crystal, space group, case, method, remark, result, lab value
In4P3As, I-42m, -, LDA, -, formation energy -0.2 eV/atom, -
AlGaInScO6, R3, ε_biax = +1.5% in the (0001) plane, MACE-MPA-0 (machine-learned potential), -, cell volume per atom 11 Å³ per atom, -
MnP-type NiSi, Pnma, +2.25% shear strain between [010] and [100], LDA, -, mean distance to the closest neighbouring atom 2.242 Å; shortest Si nearest-neighbour distance 2.242 Å; longest Si bond length in the first coordination shell 2.668 Å, -
Sn2TeS, P4/mmm, -, SCAN, -, lowest ω_opt(Γ) (< 0 if imaginary) -144.9 cm-1, -
PbSrTi2O6, P4mm, -, MACE-MPA-0+D3(BJ) (machine-learned potential), -, cell volume per atom 12 Å³ per atom, -
TiMo2ReS8 (titanium molybdenum rhenium sulfide), P-6m2, shear strain of +3% between the [11-20] and [1-100] directions, SCAN, doubtful, D(E) averaged from about 0.4 eV below to about 0.4 eV above EF 0.263 states/eV per atom, -
TiSnPbSrO6, I-4, ε_biax = -1.5% in the (100) plane, LDA, -, unit cell dimension c 7.852 Å; calculated density 7.702 g/cm3; mean distance to the closest neighbouring atom 2.058 Å; shortest O nearest-neighbour distance 1.913 Å; longest O bond length in the first coordination shell 2.029 Å; out-of-plane strain ε⊥ for the (100) orientation 1.331 %, -
SnGeC14, P-42m, -, GFN1-xTB (tight binding), without LO-TO splitting, highest optical phonon frequency at Γ 1298 cm-1, -
CdNa2Se2O6, R-3m, -, MACE-MPA-0 (machine-learned potential), -, lowest ω_opt(Γ) (< 0 if imaginary) -131.0 cm-1, -
In2Al5As7 (indium aluminum arsenide), I-4m2, +3% biaxial (110) strain at constant perpendicular cell length, PET-MAD-S 1.6 (machine-learned potential), -, "strain-induced change in total energy 18.64 meV/atom; average in-plane normal stress (+ tensile, − compressive) 3.873 GPa", -
MgCdZn4O6, Cm, -, r2SCAN, -, cell volume per atom 12 Å³ per atom, -
In2Ga3AlSb6, Pmm2, -, r2SCAN, -, calculated Eg 0.3 eV, -
Fe2CoNi intermetallic, Pmma, ε_biax = +1% in the (010) plane, SevenNet-l3i5 (machine-learned potential), -, "strain-induced change in total energy 1.234 meV/atom; average in-plane normal stress (+ tensile, − compressive) 1.653 GPa", -
AgIn intermetallic, R-3m, ε_biax = +3% in the (0001) plane, PBEsol, -, cell volume per atom 21 Å³ per atom, -
cubic perovskite ZrPbO3, -, -, r2SCAN, -, calculated minimum direct band gap 2.882 eV, -
Cs5LiS6 (cesium lithium sulfide), Amm2, -, PBE, -, average electron effective mass 0.96 m0, -
NbW2Si6 (niobium tungsten silicide), C2/m, -, LDA, doubtful: it includes the strain energy of another functional's geometry, formation energy -0.5 eV/atom, -
TaSiC2, Pmm2, -, PBEsol, -, cell volume per atom 11 Å³ per atom, -
Zr2CN, P3m1, -, r2SCAN, -, formation energy -1.6 eV/atom, -
FePtPd2Ni4 intermetallic, P4mm, -, LDA, -, D(E) averaged from about 0.2 eV below to about 0.2 eV above EF 1.325 states/eV per atom; spin polarization near the Fermi level -49.81 %; largest local magnetic moment (spin contribution) 2.905 Bohr magnetons, -
MnBi2Te4, R-3m, "+4.5% uniaxial strain along [11-20], other dimensions held", LDA, not the ground state, net spin moment 0.7 μB per atom, -
Y3CrC7, Cmcm, -, PBE, -, formation energy 0.2 eV/atom, -
NbW2MoSi8 (niobium tungsten molybdenum silicide), P2/m, ε_biax = +0.5% in the (010) plane, LDA, -, "D(E) averaged from about 0.4 eV below to about 0.4 eV above EF 0.214 states/eV per atom; strain-induced change in total energy 0.901 meV/atom; average in-plane normal stress (+ tensile, − compressive) 2.170 GPa", -
As2Te3, -, two-dimensional (2D) nanosheet, PBE0@PBE, -, calculated minimum direct band gap 1.750 eV, -
La2ScAlO6 (lanthanum scandium aluminum oxide), P4/mbm, -, vdW-DF-cx, doubtful: it includes the strain energy of another functional's geometry, formation energy -3.6 eV/atom, -
Mg4HfZrO8 (magnesium hafnium zirconium oxide), C2/m, -, r2SCAN, -, calculated density 4.989 g/cm3; mean distance to the closest neighbouring atom 2.034 Å; unit cell dimension a 10.70 Å; lattice parameter b 6.049 Å; unit cell dimension c 6.294 Å; β angle of the conventional unit cell 126.0 deg, -
α-Sn, Fd-3m, -, PBE, -, B0 36 GPa, bulk modulus 43 GPa (diamond cubic (alpha))
HgZnTe2, R3m, +1% biaxial strain in the (0001) plane, rev-vdW-DF2, -, "strain-induced change in total energy 1.691 meV/atom; average in-plane normal stress (+ tensile, − compressive) 0.715 GPa", -
chalcopyrite MgGeP2, -, -, PBE, without LO-TO splitting, highest optical phonon frequency at Γ 372 cm-1, -
Cd4S3Te, P3m1, -3.6% biaxial (0001) strain at constant perpendicular cell length, PBEsol, without LO-TO splitting, highest optical phonon frequency at Γ 321 cm-1, -
Zr4Co7Ge6 (zirconium cobalt germanide), Im-3m, [001] axis strained uniaxially by +1%, r2SCAN, -, calculated Eg 0.0 eV, -
Ag2VO2F, P-1, -, PBE+U, -, unit cell dimension a 3.087 Å; lattice parameter b 3.090 Å; unit cell dimension c 20.07 Å, -